First-principles data

FeCo2B (Pnma), (201) surface plane
functional: DFT-r2SCAN
work function φ: 4.69 eV

CaCu2Si2 (I4/mmm), (103) surface plane
functional: DFT-PBEsol
work function φ: 3.98 eV

PrAgAl2 (R-3m), (10-17) surface plane
functional: DFT-r2SCAN
work function φ: 3.82 eV

copper, (111) surface plane
functional: DFT-PBEsol
work function φ: 4.96 eV
expt.: work function 4.94 eV (fcc, (111) face, photoemission spectral width with He I)

Ti5CuSb3 (P6_3/mcm), (11-22) surface plane
functional: DFT-r2SCAN
work function φ: 3.96 eV

La2UTc2 (C2/c), (221) surface plane
functional: r2SCAN+rVV10
work function φ: 3.29 eV

YBC (C2/m), (11-1) surface
functional: DFT-r2SCAN
work function φ: 3.00 eV

Zr6FeBi2 (P-62m), (0001) surface
functional: DFT-r2SCAN
work function φ: 3.29 eV

Ag5Te4 (I4/m), (001) surface plane
functional: r2SCAN+rVV10
work function φ: 4.93 eV

Sr2Ni3Ge5 (Ibam), (101) surface plane, ISPIN = 1
functional: DFT-r2SCAN
work function φ: 3.54 eV

alpha-tungsten monoboride (I4_1/amd), (112) surface plane
functional: DFT-PBEsol
work function φ: 4.89 eV

Fe2CoSn3 (Cmmm), (041) surface plane
functional: DFT-r2SCAN
work function φ: 4.30 eV

Y3NiSn2 (Pnma), (100) surface
functional: r2SCAN+rVV10
work function φ: 3.93 eV

SrPd2As2 (I4/mmm), (103) surface plane
functional: DFT-r2SCAN
work function φ: 3.76 eV

L21 Co2FeSi, (110) surface plane
functional: DFT-r2SCAN
work function φ: 4.87 eV

ScRu2Al (Fm-3m), (331) surface
functional: DFT-r2SCAN
work function φ: 4.10 eV

In2Se (P-3m1), (01-11) surface
functional: r2SCAN+rVV10
work function φ: 3.63 eV

β-nickel monoaluminide, (211) surface plane, ISPIN = 1
functional: DFT-r2SCAN
work function φ: 4.68 eV
expt.: NiAl (CsCl structure (B2), Pm-3m): work function 4.81 eV ((110) face, photoemission low-energy cutoff)

Cu2HfGa (P63/mmc), (11-22) surface
functional: DFT-r2SCAN
work function φ: 3.91 eV

LaCoNiAs2 (P4/nmm), (112) surface, no spin
functional: DFT-r2SCAN
work function φ: 3.78 eV

Mo2Be (I4/mcm), (211) surface plane
functional: DFT-r2SCAN
work function φ: 4.57 eV

dinickel boride (Pnma), (010) surface plane, ISPIN = 1
functional: DFT-r2SCAN
work function φ: 4.84 eV

Dy5AuTl4 (P4/mmm), (111) surface plane
functional: DFT-PBEsol
work function φ: 3.51 eV

t-triiron boride (I-4), (001) surface plane
functional: DFT-r2SCAN
work function φ: 4.76 eV

Y4Mg3Ir2 (P2/m), (10-2) surface plane
functional: DFT-r2SCAN
work function φ: 3.04 eV

Nb6MoRu (I4/mmm), (114) surface plane
functional: r2SCAN+rVV10
work function φ: 4.54 eV

ScAsS (P4/nmm), (101) surface
functional: DFT-r2SCAN
work function φ: 5.20 eV

Cu6Zn2Ge (P-1), (210) surface plane
functional: DFT-PBEsol
work function φ: 4.83 eV

Heusler Co2TiSn, (111) surface plane
functional: DFT-r2SCAN
work function φ: 3.41 eV

Zr3GeC (Cmcm), (130) surface
functional: DFT-r2SCAN
work function φ: 3.92 eV

Sr5Hg2 (C2/c), (111) surface plane
functional: DFT-r2SCAN
work function φ: 2.52 eV

Hf2TiC3 (P-3m1), (10-12) surface plane
functional: DFT-r2SCAN
work function φ: 4.26 eV